Formula; Symmetry; System; Theory; Remark; Volume [Å3/atom]; experiment
Sn3GeS4; Pm; -; rVV10; -; 25; -
rhombohedral HfPbO₃; R3m, no. 160; at a pressure of 10 GPa; SCAN; -; 13; HfPbO3 (Pbam) at ambient pressure: volume = 14.12 Å³/atom (diffraction)
chalcopyrite CdGeP₂; -; -; GGA-PBEsol; -; 22; volume = 22.15 Å³/atom (diffraction)
Pt10GaSn; P-1; -; HSE06 hybrid DFT; -; 15; -
rhombohedral InCdPTe; R3m, no. 160; -; GGA-PBEsol; -; 29; -
tetragonal AlNi₂Mg; P4/mmm, no. 123; -; HISS; -; 13; -
cubic InNiRhHg; F4̄3m, no. 216; -; GGA-PBEsol; -; 16; -
hexagonal Au₂TiMgSi₂; P6̄m2, no. 187; -; r²SCAN+D3(BJ)-ATM; -; 17; -
tetragonal MnKSe₂; I4̄m2, no. 119; -; HISS; doubtful: it relaxed to a cell whose proportions differ from the given one's by over 8%; 28; -
3R-WSe2; R3m; +0.5% biaxial strain in the (0001) plane; optB88-vdW; -; 22; unstrained WSe2 (P63/mmc): volume = 20.26 Å³/atom (diffraction)
CdS; P63mc; -; r2SCAN meta-GGA; -; 25; CdS (F-43m): volume = 24.81 Å³/atom (diffraction)
monoclinic ordered In₀.₅Ga₀.₅S; C2/c, no. 15; -; MACE-MPA-0 (machine-learned potential); -; 27; -